First-principles data

According to HSE06@PBE, a 2D sheet of alpha-molybdenum(III) chloride (1 layer) has a net magnetization of 0.2 μB/atom.

According to WC, the (010) face of monoclinic Mg$_{2}$CdZnO$_{4}$ (Cm) (8.4 Å film) (remark: doubtful: it includes the strain energy of another functional's geometry) has a surface energy of 1.2 J m⁻².

At the HSEsol level, the (11$\bar{2}$0) face of rhombohedral Pb$_{5}$S$_{3}$SeTe (R3m) (6.4 Å film) shows a theoretical minimum vertical band gap of 1.167 eV.

According to DFT-HSE06, Ga incorporated on the In sublattice in orthorhombic Sc$_{3}$InN$_{4}$ (Pmmm) (1 in 4) has a theoretical largest spacing between adjacent energy levels near the Fermi level of 1.749 eV and a theoretical highest occupied to lowest unoccupied eigenvalue gap of 1.749 eV.

At the SevenNet-0 (machine-learned potential) level, monoclinic TaNbAl$_{6}$ (C2/m) shows a volume of 16 A^3/atom.

According to DFT (LDA), hexagonal Pd$_{2}$Ge has a density of states within about 0.4 eV of the Fermi energy of 0.224 states/eV per atom.

At the MACE-MPA-0 (machine-learned potential) level, cubic Ti$_{4}$Pt$_{4}$Sn$_{3}$Pb (P$\bar{4}$3m) shows a polycrystalline shear wave velocity of 2.074 km/s and a θ$_{D}$ from elastic constants of 253.8 K.

According to PET-OMAD-S (machine-learned potential), WMoGeSi3 (Amm2) has a lowest q = 0 optical phonon frequency ν$_{opt}$ (minus sign if imaginary) of 174.4 cm⁻¹.

At the PET-OMat-S (machine-learned potential) level, Si incorporated on the Al sublattice in rhombohedral LaYAl$_{2}$O$_{6}$ (R32) (1 in 8) shows an energy of substitution of 1.9 eV.

At the DFT-r2SCAN level, the neutral O interstitial in trigonal TiTaWN$_{3}$ (P3m1) (24-atom cell) (remark: doubtful: the average over energy may be far from the value at the Fermi level itself, and can even change the other way) shows a density of states within about 0.4 eV of the Fermi energy of 0.228 states/eV per atom.

At the revTPSS level, cubic LiMg$_{2}$Ag (Fm$\bar{3}$m) shows a density of states within about 0.4 eV of the Fermi energy of 0.318 states/eV per atom.

At the HSE06@PBE level, the (010) face of orthorhombic zinc monoarsenide (Pbca) (3.7 Å film) shows a conduction band minimum below the vacuum level of 3.4 eV.

At the DFT-PBEsol level, the (100) surface of V2RuCoGe2 (Pmn21) (3.8 Å film) shows a density of states within about 0.2 eV of the Fermi energy of 0.955 states/eV per atom.

At the DFT-PBE level, the (010) surface of Sr2ZnWO6 (P21/c) (8.4 Å film) shows a surface energy of 1.0 J m⁻².

At the DFT-PBE level, BaSrNb2O6 (P4/mmm) (remark: doubtful: it includes the strain energy of another functional's geometry) shows a ΔE$_{mix}$ vs. P4/mbm SrNbO$_{3}$ and P4/mbm BaNbO$_{3}$ of 1.857 meV per atom.

At the DFT-PBEsol level, the (100) face of tetragonal indium monobismuthide (P4/nmm) (9.7 Å film) shows a mean nearest-neighbor separation of 3.097 Å, a film thickness (nucleus to nucleus) of 7.186 Å and a minimum nearest-neighbour distance of 3.092 Å.

According to MACE-MPA-0 (machine-learned potential), a neutral vacant Ga site (6-fold site) in monoclinic GaAlO$_{3}$ (Cm) (30-atom cell, from the pure elements) has a formation energy of 9.6 eV.

When undoped CdSnO3 (Pnma) is measured, the optical gap is 3.0 eV (at an unstated temperature). At the B3LYP level, In incorporated on the Sn sublattice in rhombohedral cadmium metastannate (R32) (1 in 6) shows a theoretical largest spacing between adjacent energy levels near the Fermi level of 1.288 eV and a theoretical highest occupied to lowest unoccupied eigenvalue gap of 0.000 eV.

According to rVV10, Al substituting for Mo (site 4 of 4) in Mo2S2SeTe (P3m1) (1 in 12) (remark: doubtful: the moment doesn't fit the electron count, so bands are partly filled on this k-mesh) has a theoretical highest occupied to lowest unoccupied eigenvalue gap of 0.000 eV.

According to DFT (LDA), SrMg (Cmmm) has a density of states within about 0.4 eV of the Fermi energy of 0.808 states/eV per atom.

According to RPBE+D3, the (100) face of tetragonal NaAlSi (P4/nmm) (4.1 Å film) has an ionization potential (IP) of 3.1 eV.

At the LDA (VWN) level, GaAl5N6 (R3) shows a theoretical largest spacing between adjacent energy levels near the Fermi level of 3.805 eV and a theoretical highest occupied to lowest unoccupied eigenvalue gap of 3.805 eV.

As measured, BaS (cubic, Fm-3m) has an electron affinity of 0.84 eV (800 K). At the WC level, the (11-20) surface of BaS (P63/mmc) (4.4 Å film) shows a conduction band minimum below the vacuum level of 2.1 eV.

According to DFT-PBEsol, tetragonal TaVSe$_{8}$ (P422) has an a-axis lattice constant of 5.817 Å, a c lattice constant of 6.272 Å, a calculated density of 6.758 g/cm^3, a mean nearest-neighbor separation of 2.555 Å and an average bond length from V to its 8 closest atoms of 2.579 Å.

According to LAK, the (001) surface of orthorhombic Ag2SO4 (Fddd) (6.1 Å film) has an ionization potential (IP) of 6.8 eV.

At the PBE+D3(BJ) level, a neutral As-on-Al antisite in AlBAs2 (P-4m2) (32-atom cell, from the pure elements) (remark: doubtful: it includes the strain energy of another functional's geometry) shows a formation energy of 2.2 eV.

At the DFT-PBE level, tetragonal HfSnO$_{4}$ (P$\bar{4}$2$_{1}$m) shows an a-axis lattice constant of 4.852 Å, a c lattice constant of 6.497 Å, a calculated density of 7.842 g/cm^3, a mean nearest-neighbor separation of 2.094 Å and a minimum nearest-neighbour distance of 2.088 Å.

At the PBE+D3(BJ) level, triclinic TeSe$_{5}$ (P1) shows a calculated density of 5.632 g/cm^3, a mean nearest-neighbor separation of 2.488 Å, an a-axis lattice constant of 4.118 Å, a unit-cell parameter b of 6.660 Å, a c lattice constant of 6.681 Å and an average bond length from Te to its 2 closest atoms of 2.637 Å.

At the DFT (LDA) level, a nanosheet of rhombohedral GeBiSbTe4 (R3m) (1 layer) shows an ionization potential (IP) of 5.2 eV.

At the DFT-PBEsol level, the (100) surface of BaNiS2 (P4/nmm) (8.7 Å film) shows an electron work function of 4.0 eV.

As measured, PbS (Fm-3m) has a formation enthalpy of -98.3 kJ/mol, or -0.509 eV/atom (rocksalt, 300 K). According to PET-MAD-S 1.6 (machine-learned potential), galena (lead sulphide) has an enthalpy of formation of -0.7 eV atom⁻¹.

At the DFT-r2SCAN level, orthorhombic MoFe$_{2}$B$_{4}$ (Immm) shows a density of states within about 0.2 eV of the Fermi energy of 0.398 states/eV per atom, a degree of spin polarisation around E$_{F}$ of -45.21 % and a largest on-site spin moment of 1.162 μB.